Simulation summary

crystal & space group & system & theory & remark & V/N [Å^3/atom] & lab value \\
\hline
Sr2PbSnO6 & P4/mmm & at 5 GPa & DFT (PBEsol) & - & 13.8 & - \\
PtCo3SiS2 & R-3m & at 5 GPa & PET-OMat-S (machine-learned potential) & - & 12.9 & - \\
Ge2Y2Te5 & P-3m1 & - & DFT-LDA & - & 28.8 & - \\
B1 cadmium oxide & - & - & PBE+D3(BJ) & - & 13.1 & volume = 12.94 Å³/atom (diffraction) \\
tetragonal CdMg$_2$ZnTe$_4$ & P-42m & +2% strain applied along the [100] axis & CHGNet 0.3.0+D3(BJ) (machine-learned potential) & - & 32.1 & - \\
trigonal Zn$_3$In$_2$S$_6$ & P3m1 & +1.5% strain applied along the [1-100] axis & r2SCAN+D3(BJ) & - & 21.3 & unstrained Zn3In2S6 (P3m1): volume = 22.29 Å³/atom (diffraction) \\
tetragonal Rb$_2$CaZnF$_6$ & P4/mmm & - & DFT (PBEsol) & - & 15.8 & - \\
orthorhombic Hg$_6$SeTe$_5$ & Cmmm & - & r2SCAN meta-GGA & - & 27.6 & - \\
HfSiO4 & C2/m & - & DFT (PBEsol) & - & 12.0 & HfSiO4 (I41/amd): volume = 10.73 Å³/atom (diffraction) \\
tetragonal LiTlSn$_2$As$_4$ & I-4 & pressure: 3 GPa & DFT (PBE) & - & 26.8 & - \\
rhombohedral MgZnO$_2$ & R-3m & -0.75% (0001) biaxial strain & DFT (PBEsol) & - & 9.6 & - \\
RuO2 & P42/mnm & - & GFN1-xTB (tight binding) & - & 10.6 & volume = 10.46 Å³/atom (diffraction) \\
trigonal GaAl$_2$As$_3$ & P3m1 & - & MS2 & - & 23.0 & - \\
2H-aluminum phosphide & - & +2% (0001) biaxial strain & GFN1-xTB (tight binding) & - & 22.2 & - \\
monoclinic Co$_2$Pt$_5$NiSi$_8$ & Cm & - & MACE-MPA-0 (machine-learned potential) & - & 14.0 & - \\
orthorhombic HfTiW$_2$Si$_4$ & Pmm2 & - & DFT (PBE) & - & 15.7 & - \\
tetragonal yttrium tantalate (YTaO$_4$) & P-4m2 & - & r2SCAN meta-GGA & - & 11.4 & YTaO4 (P2/c): volume = 12.22 Å³/atom (diffraction) \\
wurtzite gallium arsenide & P6$_3$mc & - & CHGNet 0.3.0 (machine-learned potential) & - & 24.1 & GaAs (F-43m): volume = 22.59 Å³/atom (diffraction) \\
CoFe & Cmmm & +4.5% uniaxial strain along [100] & PET-OMat-S (machine-learned potential) & - & 11.5 & unstrained CoFe (Pm-3m): volume = 11.66 Å³/atom (diffraction) \\
tetragonal EuBi$_2$O$_4$Br & P4/mmm & +1.2% (001) biaxial strain & PET-OMat-S (machine-learned potential) & - & 18.7 & unstrained EuBi2O4Br (P4/mmm): volume = 17.46 Å³/atom (diffraction) \\
β-Li3PO4 & Pmn21 & +1.6% uniaxial strain along [001] & DFT (PBE) & - & 10.0 & unstrained Li3PO4 (Pmn21): volume = 9.72 Å³/atom (diffraction) \\
monoclinic CSi$_2$N$_4$ & P2$_1$/m & - & DFT-LDA & - & 8.9 & - \\
rhombohedral Ti$_2$CN & R-3m & - & PET-MAD-S 1.6 (machine-learned potential) & - & 9.9 & - \\
monoclinic GeSiO$_4$ & P2$_1$ & pressure: 6 GPa & DFT (PBEsol) & - & 11.9 & - \\
trigonal W$_4$SSe$_7$ & P3m1 & +1.2% strain applied along the [1-100] axis & PBE+D3(BJ) & - & 19.7 & - \\
In2GaAs3 & P3m1 & - & DFT (PBEsol) & - & 26.4 & - \\
monoclinic molybdenum sesquisulfide (Mo$_2$S$_3$) & P2$_1$/m & +2.4% (100) biaxial strain & GFN1-xTB (tight binding) & doubtful: it relaxed to a cell whose proportions differ from the given one's by over 8% & 19.3 & unstrained Mo2S3 (P21/m): volume = 16.48 Å³/atom (diffraction) \\
orthorhombic NbVSi$_2$ & Pmmm & - & PET-OMat-S (machine-learned potential) & - & 14.6 & - \\
orthorhombic iron monoboride (FeB) & Pnma & - & PET-OMat-S (machine-learned potential) & - & 8.0 & volume = 8.23 Å³/atom (300 K, diffraction) \\
monoclinic ZrTi$_3$O$_8$ & C2/m & -1% (001) biaxial strain & GFN1-xTB (tight binding) & - & 9.7 & - \\
orthorhombic Sn$_4$Ge$_3$Si$_3$ & Imm2 & +0.75% strain applied along the [001] axis & GFN1-xTB (tight binding) & - & 26.8 & - \\
spinel mercury chromium sulfide & - & +1% strain applied along the [001] axis & CHGNet 0.3.0 (machine-learned potential) & - & 19.8 & - \\